Task: estimate the r2SCAN+rVV10 result for Tl4ThS4 [C2/m].
Answer: volume 28.5 Å³/atom

Q: What does r2SCAN+rVV10 give for Ca2LaCu2Ge2 [R-3m]?
A: The volume is 25.2 Å³/atom.

Task: estimate the r²SCAN result for chalcopyrite MgSiP2.
Answer: volume 20.9 Å³/atom
As measured, MgSiP2 (I-42d) has a volume of 20.65 Å³/atom (diffraction).

Task: estimate the r2SCAN+rVV10 result for Gd2SiI2 [P-3m1].
Answer: volume 33.2 Å³/atom

Task: estimate the r²SCAN result for a chemically disordered alloy of Co0.5Zn0.5Pt [P4/mmm].
Answer: volume 13.9 Å³/atom

Q: What does r²SCAN give for ScGaO3 [C2/c]?
A: The volume is 11.8 Å³/atom.

Q: What does r²SCAN give for zinc-blende SiC?
A: The volume is 10.3 Å³/atom.
Measurements on SiC (F-43m) find a volume of 10.35 Å³/atom (diffraction).

Task: estimate the r²SCAN result for CuMoO4-III.
Answer: volume 11.1 Å³/atom
As measured, it has a volume of 11.13 Å³/atom (diffraction).

Q: What does r²SCAN give for a chemically disordered alloy of Mn0.75Ta0.25CoGe [Pnma]?
A: The volume is 13.4 Å³/atom.

Task: estimate the r2SCAN+rVV10 result for a chemically disordered alloy of Ge0.875Pd0.125S [Pnma] (remark: The cell didn't keep the structure that is given, since its atoms moved up to 1.1 Å from their sites, so its values are those of a distorted form).
Answer: volume 20.7 Å³/atom

Q: What does r2SCAN+rVV10 give for IrF5 [C2/c]?
A: The volume is 12.6 Å³/atom.

Q: What does r2SCAN+rVV10 give for Ac2SnI2 [R-3m]?
A: The volume is 44.0 Å³/atom.

Task: estimate the r2SCAN+rVV10 result for V2S9 [C2/c].
Answer: volume 21.0 Å³/atom

Task: estimate the r2SCAN+rVV10 result for EuIn2P2 [P63/mmc].
Answer: volume 25.2 Å³/atom
When it is measured, the volume is 25.40 Å³/atom (90 K, diffraction).

Task: estimate the r2SCAN+rVV10 result for a chemically disordered alloy of Sb2S0.312Se2.688 [Pnma].
Answer: volume 27.6 Å³/atom

Task: estimate the r2SCAN+rVV10 result for orthorhombic PdS2 [Pbca].
Answer: volume 19.1 Å³/atom
In experiments on it, the volume is 18.99 Å³/atom (diffraction).